Crystal  Symmetry  System  Functional  Remark  Result  observed
Ba4AsBr5  Immm  -  r2SCAN  doubtful  hole effective mass (harmonic mean over directions) 2.795 mₑ  -
BeZn2CdSe4  P-42m  -  PBEsol  -  formation energy -0.6 eV/atom  -
Ba2MgB2O6  R-3m  -  PBEsol  -  static εr 12  -
W2Sn2Te5Se3  Pm  -  BEEF-vdW  -  D(E) averaged from about 0.4 eV below to about 0.4 eV above EF 0.395 states/eV per atom  -
MgCdSSe  Pmm2  +1.6% biaxial strain in the (010) plane  TPSS  -  computed E_gap 1.9 eV  -
NaLuBi2O6  R3  -  r²SCAN+D3(BJ)-ATM  -  formation energy -1.9 eV/atom  -
Cs2RbInI4  P2/m  -  r2SCAN  -  lattice constant a 9.157 Å; b 5.291 Å; unit-cell parameter c 9.187 Å; crystal density 3.851 g/cm^3; avg. NN distance rNN 3.671 Å; angle between the a and c axes of the conventional cell 109.4 deg  -
MoAu2Cu  P4/mmm  -  HSE06  -  computed E_gap 0.0 eV  -
GaAl4PAs4  Imm2  at 6 GPa  PET-OMAD-S (machine-learned potential)  -  atomic volume 21 Å^3/atom  -
Ge3SiO8  Cmmm  -  PBEsol  without LO-TO splitting  highest phonon wavenumber at q = 0 (without LO–TO splitting) 845 cm-1  -
LuInB2O6  R-3  -  HSE06  -  hole effective mass (harmonic mean over directions) 1.478 mₑ; formation energy referenced to the R-3c phases of LuBO3 and InBO3 -0.445 meV atom⁻¹  -
PbYAgS2Se  Cmcm  on the lattice of BaYAgS2Se  LMBJ  -  computed E_gap 1.7 eV  -
InSiTe3  P-31m  +2.4% biaxial strain in the (0001) plane  LDA  without LO-TO splitting  highest phonon wavenumber at q = 0 (without LO–TO splitting) 489 cm-1  -
CdHgTe2  I-42d  -  PBEsol  -  atomic volume 34 Å^3/atom  -
BiGaO3  Pcca  +1.2% uniaxial strain along [001]  r²SCAN+D4  -  computed E_gap 2.4 eV  -
Ir5Tl  Cmmm  on the lattice of Pt5Tl  PBEsol+SOC  -  D(E) averaged from about 0.2 eV below to about 0.2 eV above EF 1.155 states/eV per atom  -
cubic hafnium(IV) nitride  I-43d  -  mBEEF  -  atomic volume 11 Å^3/atom  volume = 10.75 Å³/atom (diffraction)
Pt2CoAl  P4/mmm  -  optPBE-vdW  -  D(E) averaged from about 0.2 eV below to about 0.2 eV above EF 1.072 states/eV per atom; mean Fermi speed 2.217 10⁵ m/s; spin polarization near the Fermi level -71.29 %; maximum site-projected spin moment 1.566 Bohr magnetons  -
AgCuO2  Pmmm  -  vdW-DF-C09  -  D(E) averaged from about 0.2 eV below to about 0.2 eV above EF 0.500 states/eV per atom; mean Fermi speed 3.384 10⁵ m/s; orientationally averaged unscreened plasma frequency 3.588 eV; ⟨ρλ⟩ (orientational average) 13.97 10⁻¹⁶ Ω m²  -
CaMn2As2  P-3m1  +3% biaxial strain in the (0001) plane  TM  not the ground state  net spin moment 1.2 μ_B/atom  -
Mg5CdO6  Amm2  -  PET-MAD-S 1.6+D3(BJ) (machine-learned potential)  -  directionally averaged lattice thermal conductivity κL at 300 K 16.58 W m⁻¹ K⁻¹; directionally averaged lattice thermal conductivity at 300 K without isotope scattering 17.02 W m⁻¹ K⁻¹  -
RuRh4Ti5  P4/mmm  -  HSE06  -  D(E) averaged from about 0.2 eV below to about 0.2 eV above EF 0.762 states/eV per atom  -
SrH4O2BrCl  Cm  -  PBEsol  doubtful  atomic volume 18 Å^3/atom  -
Ru3Cu2Ag  P3m1  -  HSE06  -  D(E) averaged from about 0.2 eV below to about 0.2 eV above EF 0.460 states/eV per atom; spin polarization near the Fermi level -4.33 %; maximum site-projected spin moment 1.255 Bohr magnetons  -
In3BN2P2  P-4m2  +1.5% biaxial strain in the (001) plane, other dimensions held  LDA  -  D(E) averaged from about 0.2 eV below to about 0.2 eV above EF 0.116 states/eV per atom  -
Zn4SSeTe2  P3m1  -  Stillinger-Weber (force field)  -  C44 27.32 GPa; polycrystalline Poisson's ratio ν (Hill average) 0.324; longitudinal sound speed in the polycrystalline material 5.011 km s⁻¹; polycrystalline transverse sound velocity 2.555 km s⁻¹; Debye temperature derived from elastic moduli 291.8 K  -
carbon dioxide (CO2)  C2  -3% biaxial strain in the (001) plane, other dimensions held  r2SCAN  -  wavenumber of the lowest-lying optical phonon at the Brillouin zone centre (negative if imaginary) 156.4 cm-1; average high-frequency dielectric constant 2.720; polarization-averaged long-wavelength refractive index 1.649  unstrained CO2 (cubic): refractive index = 1.4 (at 589 nm, solid CO2)
TaMnIrAl  F-43m  +0.75% uniaxial strain along [111]  r2SCAN  -  strain energy 0.898 meV atom⁻¹; stress along the uniaxial loading direction (positive for tension) 2.717 GPa  -
Mg2ZnO3  Cc  +2.4% biaxial strain in the (001) plane  HSE06  -  computed E_gap 3.9 eV  -
Ca6HfO8  Fm-3m  -  r²SCAN+D3(BJ)  -  atomic volume 14 Å^3/atom  -
niobium diarsenide (NbAs2)  C2/m  -  optB86b-vdW  -  atomic volume 18 Å^3/atom  volume = 18.01 Å³/atom (295 K, diffraction)
LaAlSi  I4_1md  -  HSE06  -  computed E_gap 0.0 eV  -